Calculated properties

compound & symmetry & system & theory & volume per atom [Å3/atom] & observed \\
\hline
rock-salt TaC & Fm-3m & +3% uniaxial strain along [110] & PET-OMAD-S (machine-learned potential) & 11 & unstrained TaC (Fm-3m): volume = 11.04 Å³/atom (diffraction) \\